r2SCAN gives Ce2Tc in Pnma a density of 8.34 g cm⁻³, a formation energy with respect to competing phases of 9 meV per atom, an E_coh of 4.85 eV/atom and a D(EF) of 1.63 per eV per atom.

r2SCAN predicts that Rb3BP2 in C2/c has a magnetic moment per atom of 0.0 μB per atom.

r2SCAN gives CoTa2O6 in P42/mnm (remark: without scattering by spins) a κ_lat along the a axis at 300 K from the phonon Boltzmann equation in r2SCAN of 6.44 W/m·K, a b-axis lattice thermal conductivity at 300 K from the Boltzmann transport equation with r2SCAN of 6.44 W/m·K, a lattice thermal conductivity along [001] at 300 K obtained by solving the BTE with r2SCAN force constants of 5.30 W/m·K, a κL (avg., isotopically pure, 300 K, r2SCAN-BTE) of 6.07 W/m·K and a κL along the highest-κ direction at 300 K (r2SCAN, BTE) of 6.44 W/m·K.

r2SCAN+U gives As2NiO7Zn in P2_1/c a K0 of 115 GPa.

derived from AMSET without the carriers' screening of phonons (r2SCAN's bands fitted to HSE06's, with spin-orbit coupling), and from the phonons' Boltzmann equation (r2SCAN+rVV10) predicts that chalcopyrite As2MgSi has a peak n-type ZT at 900 K with the lattice thermal conductivity scaled from 300 K of 0.261.

r2SCAN gives spinel ZnGa2O4 in Fd-3m a κ_lat along the a axis at 300 K from the phonon Boltzmann equation in r2SCAN of 23.80 W/m·K, a b-axis lattice thermal conductivity at 300 K from the Boltzmann transport equation with r2SCAN of 23.80 W/m·K, a lattice thermal conductivity along [001] at 300 K obtained by solving the BTE with r2SCAN force constants of 23.80 W/m·K, a phonon mean free path at 50% cumulative lattice thermal conductivity at 300 K (BTE, r2SCAN) of 182.9 nm, a κL (avg., isotopically pure, 300 K, r2SCAN-BTE) of 24.18 W/m·K and a τ_4ph⁻¹/τ_tot⁻¹ for heat-carrying modes (r2SCAN-BTE, T = 300 K) of 4.0 %. Experimentally, ZnGa2O4 (Fd-3m) has a thermal conductivity of 22.1 W/(m K) (single crystal, 295 K, laser flash diffusivity) and a thermal conductivity of 19.46 W/(m K) (polycrystal, 295 K).

r2SCAN gives Ga3Na2Pd4 in Cmce a ħω_p (r²SCAN) of 3.70 eV, a ρ(300 K) for 8 nm × 8 nm wire from r2SCAN of 38.3 micro-ohm cm, a phonon-limited resistivity at 77 K from the Ziman formula (r2SCAN) of 5.22 micro-ohm cm, an electron transport lifetime τtr at 300 K (Drude model, r2SCAN) of 13.3 fs, a temperature coefficient of the phonon-limited resistivity at 300 K in r2SCAN of 0.349 % per K and a ρ_max/ρ_min over crystal directions of 2.03.

r2SCAN gives Si3Ti3V2 in P6_3/mcm a calculated band gap of 0.0 eV.

PBEsol with the coupling to phonons predicts that EuGe2-type BaSi2 has a Sommerfeld coefficient of 3.39 mJ/(mol K²).

r2SCAN+rVV10 predicts that GeMgNi in Pnma has a K0 of 110 GPa.

r2SCAN+rVV10, averaged at 300 K gives Bi2Sn3Te6 in R-3m an average effective mass of holes of 0.33 m₀.

G₀W₀@r2SCAN predicts that Rh4Sb2Sr in I4/mcm (start: r²SCAN) has a hot-electron lifetime at 2 eV (G0W0) of 5.1 fs, an electron λ_inel (2 eV, G₀W₀) of 2.4 nm, a τh at 2 eV (G₀W₀) of 2.7 fs, an inelastic mean free path (IMFP) of 2 eV holes from G₀W₀ of 0.5 nm and an electron λ_inel (5 eV, G₀W₀) of 0.91 nm.

r2SCAN predicts that Ce2NiRu3Si4 in P-4m2 (remark: the magnetic order is undecided) has a magnetic moment per atom of 0.2 μB per atom.

r2SCAN gives CoO6Y3 in Cmc2_1 a phonon mean free path at 50% cumulative lattice thermal conductivity at 300 K (BTE, r2SCAN) of 33.2 nm and a τ_4ph⁻¹/τ_tot⁻¹ for heat-carrying modes (r2SCAN-BTE, T = 300 K) of 5.5 %.

r2SCAN gives PRbRh in P4/nmm a magnetic moment per atom of 0.0 μB per atom.

r2SCAN gives GaPtTi2(2 1 1) in P4/mmm a γ_surf of 1.9 J m⁻².

r2SCAN gives ordered HgSn0.5Si0.5As2 in I-4 (remark: only rough, in a semimetal) an intermediate-to-maximum principal plasma frequency ratio of 0.76.

HSE06+D3 gives Ag3AsS4 in Pmn2_1 a calculated band gap of 1.7 eV.

r2SCAN gives InMg4Ni(0 1 1) in Immm (no spin) a γ_surf of 0.7 J m⁻².

anisotropic Eliashberg theory in r2SCAN predicts that fcc Zr has an anisotropic Eliashberg Tc (r2SCAN) of 12.6 K. Experiment gives Zr (hcp, P63/mmc) a superconducting temperature of 0.55 K.

G₀W₀@r2SCAN predicts that In3Sc10Te3 in P-62m has a hot-electron lifetime at 2 eV (G0W0) of 3.8 fs, an electron λ_inel (2 eV, G₀W₀) of 0.5 nm, an electron λ_inel (5 eV, G₀W₀) of 0.2 nm, a τh at 2 eV (G₀W₀) of 2.8 fs and an inelastic mean free path (IMFP) of 2 eV holes from G₀W₀ of 0.7 nm.

r2SCAN+rVV10 gives MgNa2S4Sn in P2/m a magnetic moment per atom of 0.0 μB per atom.

Meep, on r2SCAN predicts that monoclinic Cr3Se4 in C2/m has a wire-grid extinction ratio (ER) at λ = 365 nm of 20.4 dB and a wire-grid polarizer transmittance at 365 nm of 69 %.

r2SCAN predicts that CGaW2(20-21) in P6_3/mmc has a γ_surf of 1.8 J m⁻².